DFT results

chalcopyrite MgSnP2, temperature: 300, bands: hse06, doping: 18 / Boltzmann transport at a constant relaxation time (r²SCAN's bands fitted to HSE06's, with spin-orbit coupling) / thermoelectric power from the band structure alone at an electron density of 10¹⁸ cm⁻³ and 300 K -272 uV/K / electron conductivity effective mass at n = 10¹⁸ cm⁻³ and 300 K 0.18 m_e / Fermi surface complexity factor at an electron concentration of 10¹⁸ cm⁻³ and 300 K 0.90 / peak thermoelectric power factor (PF) for electrons at room temperature with a constant relaxation time of 10 fs 9.1 μW/(cm K²) / best-axis power factor S²σ at optimal electron doping at room temperature for a relaxation time of 10 fs 10.9 μW/(cm K²) / ratio of the maximum n-type power factor along the best axis to the worst-axis power factor at the same carrier concentration and 300 K 1.0
LuIr2 (Fd-3m) / r2SCAN / incompressibility 226 GPa
tetragonal pentamolybdenum trisilicide (I4/mcm) / r2SCAN / superconducting gap variation across the Fermi surface (r2SCAN, SOC-corrected where applicable) 40 % / London magnetic penetration depth of the defect-free crystal (r2SCAN plus any SOC correction) 70 nm / clean-limit coherence length (r2SCAN, with any SOC correction) 259 nm / product λ⟨ω²⟩ of EPC constant and mean square phonon frequency in r2SCAN, with any SOC correction 299 meV² / logarithmic average phonon frequency ω_log 22.0 meV
Zr3Cu2O (P4132), (1 0 0) facet / r²SCAN+rVV10 / γ_surf 1.9 J m⁻²
Hf2TiN2 (R-3m) / r²SCAN with the coupling to phonons / r2SCAN Sommerfeld coefficient 4.62 mJ/(mol K²)
ScMoO4 (Pbcn) / r²SCAN+U / heat of formation -2.8 eV atom⁻¹
ZnZrNb2O8 (C2/c) / r2SCAN / heat of formation -2.9 eV atom⁻¹
Hf2NiGa3 (R-3m), (21-31) facet, no spin / PBEsol / work function φ 4.0 eV
AgIn3As2Te2 (P-4m2) / Boltzmann equation in r²SCAN+rVV10 / proportion of κ_lat due to interband phonon tunnelling at room temperature (r2SCAN with vdW interactions) 3.74 % / mean relative phonon linewidth at room temperature (dispersion-corrected r2SCAN) 3.5 %
Tl2Cu2ZrTe4 (C222), (0 1 0) facet / r2SCAN (remark: may be polar) / γ_surf 0.4 J m⁻²
ordered GeSe0.5S0.5 (Pmc21) / r²SCAN+rVV10 / computed Eg 1.2 eV; vs experiment: GeSe0.5S0.5 (alloy, Pnma): band gap = 1.28 eV (optical absorption)
SrPdCu (Imma) / Meep, on r²SCAN / extinction ratio of the wire grid at 365 nm 19.1 dB / wire-grid transmittance T at λ = 365 nm 63 %
ordered In0.75Ga0.25P (P-43m), temperature: 300 / HSE06 / lattice thermal conductivity (LTC) along the highest-LTC direction, HSE06-BTE, 300 K 54.56 W/(m K) / κL,avg (300 K, isotopically pure, BTE, HSE06) 55.46 W/(m K) / fraction of the scattering of heat-carrying phonons arising from four-phonon (4ph) processes in an HSE06 Boltzmann transport calculation at room temperature 24.8 % / Λ at κ_cum/κL = 0.5 (HSE06 phonon BTE, 300 K) 596.2 nm / HSE06 lattice thermal conductivity in the a direction at room temperature from the phonon BTE 54.56 W/(m K) / κ_lat along the b axis at room temperature from the phonon Boltzmann equation in HSE06 54.56 W/(m K)
NiAs-type CuSn (P63/mmc) / r2SCAN / atomic volume 19 Å³/atom; vs experiment: volume = 19.33 Å³/atom (diffraction)
Ti4GeN2 (Cmcm) / phonons alone in r²SCAN, at 300 K / electron MFP at room temperature (r²SCAN, incl. SOC correction if any) 4.5 nm / ρph(300 K) 43.21 micro-ohm cm
InSnBi (Pnma) / PBEsol / heat of formation 0.0 eV atom⁻¹
D03 trimanganese silicide / r²SCAN, for the best-conducting or the mean polarisation (remark: above a zero of ε1 at 0.77 eV that is too damped to count) / lowest plasmon excitation energy (polarization-averaged or polarized along the best-conducting direction) 21.41 eV
lead selenate (P21/c) / HSE06 / computed smallest direct gap 5.09 eV; vs experiment: band gap = 4.3 eV (powder, diffuse reflectance)
YHfSn (P4/nmm) / r2SCAN (remark: the magnetic order is undecided) / net magnetization 0.0 μB per atom
Y3Zr2N4 (P-3m1) / r2SCAN / ΔR between polarizations at 633 nm 4 points
Ga5As3Te3 (Cm) / rev-vdW-DF2 / net magnetization 0.0 μB per atom
Sr3Ga3N5 (P-1) / r2SCAN / ρ_calc 5.33 g/cm^3 / formation energy ΔEcp relative to the most competing phases -2 meV/atom / atomization energy per atom 4.19 eV atom⁻¹; vs experiment: density = 5.322 g/cm³ (triclinic, calculated from X-ray cell)
ScInF6 (R-3) / r2SCAN / direction-averaged CLTE at room temperature (full QHA with r2SCAN) 41.0 ×10⁻⁶ K⁻¹ / r²SCAN fraction of the positive part of CTE(300 K) compensated by modes with γi < 0 12 % / min. directional CLTE (r2SCAN, 300 K) -15.7 ×10⁻⁶ K⁻¹ / maximum coefficient of linear thermal expansion in any direction at room temperature (r2SCAN) 66.1 ×10⁻⁶ K⁻¹
columbite calcium metaniobate / Meep, on r²SCAN with the gap of HSE06 / flat-lens zone efficiency at λ = 532 nm 34.8 %
indium monoxide (I4/mmm) / r2SCAN / ion-clamped dielectric constant (r²SCAN) 5.25
ZnPt3O6 (Cmmm) / HSE06 / computed smallest direct gap 1.28 eV / computed E_gap with SO coupling 1.11 eV
Ti2MoPb (P4/mmm) / r2SCAN / atomic volume 18 Å³/atom
BeZnSi2P4 (I-4), temperature: 300, grain: 20, mass of: P, mass: 74.9 / Boltzmann equation in r²SCAN, with P's mass set to 74.9 / off-diagonal share of the phonon thermal conductivity at room temperature from r2SCAN Boltzmann transport with one atomic species assigned a different mass 0.13 % / r2SCAN BTE 4ph share of heat-carrying phonon scattering at room temperature with mass substitution on one element 6.0 % / phonon MFP at 50% κL accumulation at room temperature from the r2SCAN BTE with the atomic mass of one element modified 466.5 nm / κL along a at room temperature (BTE, r2SCAN, one element's mass modified) 49.73 W/(m K) / r2SCAN lattice thermal conductivity κ_lat in the b direction at room temperature from the Boltzmann transport equation with one element's mass altered 49.73 W/(m K) / lattice thermal conductivity along the c axis at room temperature (BTE, r2SCAN, one element's mass modified) 47.61 W/(m K)
MoAl5 (R-3c) / r2SCAN / elastic shear modulus 100 GPa / elastic modulus (E) 239 GPa
dolomite-type MgSn(BO3)2 / r²SCANh / high-frequency dielectric constant ε∞ 3.08 / frequency of the softest optical mode at the Brillouin-zone center 222 cm^-1 / frequency of the highest optical mode at the Γ point (LO–TO splitting included) 1433 cm^-1
Ca2La2In2N (I41/amd) / HSE06 / heat of formation -0.8 eV atom⁻¹
CuAlGeS4 (I-4), (101) surface / r2SCAN (remark: may be polar) / γ_surf 0.7 J m⁻²